formula  symmetry  system  method  remark  result  experiment
PdTe5  C2/m  -  DFT (PBEsol)  -  ρ 7.494 g/cm^3; avg. NN distance rNN 2.856 Å; length of lattice vector a 7.378 Å; lattice parameter b 4.105 Å; lattice parameter c 10.89 Å; conventional unit cell angle β 91.52 °  -
BiFe2F9  P321  -  DFT (r2SCAN)  not the ground state  formation enthalpy -2.55 eV/atom  -
Fe6PtPdNi2  P4mm  -4.5% biaxial strain in the (001) plane, other dimensions held  DFT (PBEsol)  -  avg. NN distance rNN 2.424 Å; shortest Ni–neighbor distance in the first coordination shell 2.412 Å; longest Ni bond length in the first coordination shell 2.530 Å  -
Ti3V2Co3  Immm  -  MACE-MPA-0 (machine-learned potential)  -  formation enthalpy -0.29 eV/atom  -
Ta5Pb2C3  R-3m  -  PET-OMAD-S (machine-learned potential)  without LO-TO splitting  top zone-centre optical mode 656 cm⁻¹  -
InGe2  I4/mmm  -  DFT (PBEsol)  -  DOS within ~0.2 eV of EF 0.444 states/eV per atom; average Fermi velocity 11.58 10⁵ m/s  -
ordered Ga1.25Al0.75NAs  R3m  -  MS-B86bl  doubtful: it includes the strain energy of another functional's geometry  formation enthalpy -0.16 eV/atom  -
C14H14N4O6  P-1  -  rVV10  -  formation enthalpy -0.44 eV/atom  -
ZrN  P-62m  -  SCAN  -  DOS within ~0.2 eV of EF 0.649 states/eV per atom  -
PtCu2Al3  P-3m1  -  DFT (LDA)  -  DOS within ~0.2 eV of EF 0.225 states/eV per atom  -
MgZnMo2O8  P2  +2.25% shear strain between [010] and [001]  mBJ  doubtful: the differences between the cells may be largely numerical noise or rounding  hole effective mass mh* harmonically averaged over directions 2.901 mₑ  -
Cr4PdAlS8  F-43m  spins parallel  DFT (LDA)  -  largest atomic spin magnetic moment 2.453 μ_B  -
Co6NiTa2Si2  P3m1  -  SevenNet-l3i5 (machine-learned potential)  -  elastic stiffness constant C44 38.07 GPa; Hill-averaged Poisson ratio 0.408; vL (polycrystal) 5.204 km/s; speed of sound (shear waves, polycrystal) 2.055 km/s; elastic Debye temperature θD 299.2 K  -
FeNiCl6  P-31m  -  vdW-DF-cx  -  net magnetization 0.75 μB/atom  -
Pd2CuSn  Pmmm  at 4 GPa  PET-OMat-S (machine-learned potential)  -  atomic volume 15.4 Å³/atom  -
RbPaF6  Cmme  under 7.5 GPa pressure  PET-MAD-S 1.6+D3(BJ) (machine-learned potential)  -  atomic volume 14.7 Å³/atom  RbPaF6 (Cmme) at ambient pressure: volume = 17.73 Å³/atom (diffraction)
ordered Ag2HfSe2.5S0.5  Pm  -  PET-OMat-S (machine-learned potential)  -  softest optical mode frequency at q = 0 (negative if unstable) 11.88 cm⁻¹  -
MgTiO3  P4mm  -  MS2  doubtful  electron effective mass 1.01 mₑ  -
PbSi6CGe6  Cm  -  PET-OMAD-S (machine-learned potential)  -  formation enthalpy 0.18 eV/atom  -
Ca2Ir4InSi3  P-4m2  -  DFT (r2SCAN)  -  elastic stiffness constant C33 229.4 GPa; elastic stiffness constant C44 43.40 GPa; Hill-averaged Poisson ratio 0.353; vL (polycrystal) 4.767 km/s; speed of sound (shear waves, polycrystal) 2.270 km/s; elastic Debye temperature θD 291.6 K  -
NiWO4  P2/c  +1% biaxial strain in the (010) plane  PBEsol+DMFT  -  highest long-lived on-site d-electron moment in the paramagnetic (PM) phase 1.840 μ_B; maximum short-time (τ = 0) d-shell moment 1.888 μ_B  -
TaNb2Cr4Mo  Pmmm  -  DFT (PBEsol)  -  formation enthalpy 0.12 eV/atom  -
GeSi2C2  R3m  -  LDA (VWN)  -  DOS within ~0.2 eV of EF 0.122 states/eV per atom  -
Zr3Ir2Si4  C2/m  -  DFT (r2SCAN)  -  atomic volume 16.5 Å³/atom  -
Sr3Ga  P4/mmm  -  vdW-DF3-opt2  -  DOS within ~0.2 eV of EF 0.994 states/eV per atom  -
MgCuMo2O8  P2  -  DFT (r2SCAN)  -  largest atomic spin magnetic moment 0.687 μ_B  -
Co3Pt2Ni  P3m1  -  DFT (r2SCAN)  -  net magnetization 1.23 μB/atom  -
VNb2Mn3  I4/mmm  -  DFT (r2SCAN)  -  formation enthalpy 0.00 eV/atom  -
Sn4Se3Te  -  sheet, +1.5% biaxial strain in its plane  HSE12s  -  electron effective mass 0.17 mₑ  -
Bi4Sb2Se3  P-3m1  -  HSE06+D3  -  calculated E_gap 0.72 eV  -
GaAl4B3As8  Cm  -  r²SCAN+D4  doubtful: it includes the strain energy of another functional's geometry  formation enthalpy -0.20 eV/atom  -
MnS2  P63mc  -3.6% (0001) biaxial strain, out-of-plane dimension fixed  rev-vdW-DF2  -  net magnetization 0.84 μB/atom  -